Simulation summary

| Compound | Space group | Case | lab value | Method | Result |
|---|---|---|---|---|---|
| Hf<sub>27</sub>N<sub>26</sub> | Fm-3m, no. 225 | - | - | r²SCAN | intermediate-to-maximum principal plasma frequency ratio 1; total solar absorptance of a smooth, flat surface 20 %; light transmittance τ<sub>v</sub> of a layer of thickness 10 nm under daylight illumination 44 %; Q<sub>LSP</sub> (−ε′/ε″) at 633 nm 2.20; reflectivity at 633 nm 83 %; polarization contrast in reflectance at 633 nm 0 points |
| MgGa2SiAs4 | I-42m | - | - | r²SCAN | crystal density 4.42 g cm⁻³; signed distance to the hull of all other phases (positive above) 14 meV/atom; E<sub>coh</sub> 3.37 eV atom⁻¹ |
| rhombohedral lanthanum aluminate | - | temperature: 300 | thermal conductivity = 11.5 W/(m K) (295 K, dc heated bar), thermal conductivity = 9 W/(m K) (295 K) | Boltzmann equation in PET-MAD, on a structure that the potential relaxed and DFT didn't | wave-like tunneling fraction of κ<sub>L</sub> at 300 K from the Boltzmann transport equation with a machine learning potential 6.86 %; 4ph share of the total scattering rate of heat-carrying phonons at 300 K (phonon BTE with an ML potential) 6.3 %; MLIP-BTE mean free path Λ<sub>50</sub> at 50% thermal conductivity accumulation at 300 K 5.2 nm; κ<sub>ph</sub>(300 K) along a from Boltzmann transport with a machine-learned force field 11.27 W m⁻¹ K⁻¹; κ<sub>lat</sub> along the b axis at 300 K from the phonon Boltzmann equation with a machine-learned potential 11.27 W m⁻¹ K⁻¹; c-axis phonon thermal conductivity κ<sub>ph</sub> at T = 300 K (Boltzmann transport equation, MLFF) 12.98 W m⁻¹ K⁻¹ |
| ScHf<sub>2</sub>Pt<sub>3</sub>SnGeBi | Imm2, no. 44 | - | - | r²SCAN | G 61 GPa; E-modulus 160 GPa |
| Cs<sub>3</sub>LiHfO<sub>4</sub>(10-1) surface | P2<sub>1</sub>/m, no. 11 | - | - | r²SCAN | surface energy per unit area 0.25 J/m² |
| Nb2O3F3 | I213 | - | - | r2SCAN, from the Fermi surface | direction-averaged plasma frequency 2.24 eV |
| Ca2N | R-3m | - | volume = 24.02 Å³/atom (298 K, diffraction) | r²SCAN | average volume per atom 23.9 Å³/atom |
| Rb2TeSeS | Cc | - | - | DD-r2SCANH with spin-orbit coupling | difference between the lowest direct and fundamental band gaps (E<sub>dir</sub> − E<sub>g</sub>) in DD-r2SCANH 0.07 eV |